Task: estimate the MACE-MPA-0 (machine-learned potential) result for LaScO3 (P3m1) (at 12 GPa).
Answer: volume 13.0 Å³ per atom
In experiments on LaScO3 (Pnma) at ambient pressure, the volume is 13.31 Å³/atom (diffraction).

Task: estimate the SevenNet-0 (machine-learned potential) result for Ge3Si5 (Pmm2) (+4.5% biaxial strain in the (001) plane).
Answer: lowest optical phonon at the zone centre (negative if imaginary) 93.13 cm⁻¹

Q: What does PBEsol give for GaN?
A: The formation energy is -0.63 eV per atom.
In the lab, it shows a formation enthalpy of -160 kJ/mol (298 K, thermochemical tables).

Task: estimate the MACE-MPA-0 (machine-learned potential) result for CoFePtNi9 (P4mm).
Answer: lowest optical phonon at the zone centre (negative if imaginary) 92.24 cm⁻¹

Task: estimate the PET-OMAD-S (machine-learned potential) result for hexagonal BaBr2 (P-62m).
Answer: elastic constant C44 14.38 GPa

Q: What does PBE+D3(BJ) give for P2O3 (Pccn)?
A: The calculated smallest direct gap is 2.037 eV.

Q: What does PBE give for HgMgSe2 (P3m1)?
A: The lowest optical phonon at the zone centre (negative if imaginary) is 34.55 cm⁻¹.

Task: estimate the PBE result for Ca2NF (P-3m1).
Answer: volume 16.0 Å³ per atom

Task: estimate the PBE result for PdPtSi2 (P21/m).
Answer: density of states within about 0.2 eV of the Fermi level 0.266 states/eV per atom

Q: What does WC give for MnFeCo2 (P4mm) (remark: doubtful)?
A: The volume is 10.5 Å³ per atom.

Q: What does PBEsol give for monoclinic BaBiO3 (C2/m)?
A: The lattice constant a is 10.60 Å, the lattice constant b is 6.127 Å, the lattice constant c is 6.192 Å, the density is 7.976 g/cm³, the mean distance to the nearest neighbour is 2.258 Å and the β of the conventional cell is 125.3 °.
Measurements on it find a = 4.354 Å (perovskite, pseudo-cubic cell parameter of monoclinic crystal, powder x-ray diffraction, on the paper's own axes). Measurements on BaBiO3 (orthorhombic) find a density of 7.88 g/cm³.

Q: What does PET-OMat-S (machine-learned potential) give for GeSnSeTe (R3m) (remark: without LO-TO splitting)?
A: The highest zone-center phonon frequency is 162 cm⁻¹.

Task: estimate the PBE result for HgSiNAs (P3m1).
Answer: volume 19.4 Å³ per atom

Q: What does r²SCAN+D4 give for CuGaSiO4 (Cc) (+0.5% biaxial strain in the (001) plane)?
A: The energy relative to the unstrained cell is 0.346 meV/atom and the mean in-plane stress, positive in tension is 0.965 GPa.

Q: What does PET-OMat-S (machine-learned potential) give for TiNb5 (P2/m)?
A: The bulk modulus is 156 GPa.

Task: estimate the PBE result for ferroelectric LiNbO3 (R3c) (-2.4% biaxial strain in the (11-20) plane).
Answer: lattice constant c 13.68 Å, density 4.656 g/cm³, mean distance to the nearest neighbour 1.911 Å, shortest distance from O to its first shell of neighbours 1.872 Å, longest distance from O to its first shell of neighbours 2.320 Å and strain normal to the (11-20) plane 1.632 %
Measurements on unstrained LiNbO3 (R3c) find a = 5.148, c = 13.863 Å (hexagonal axes). Measurements on unstrained LiNbO3 (trigonal, R3c) find a density of 4.64 g/cm³ (X-ray density).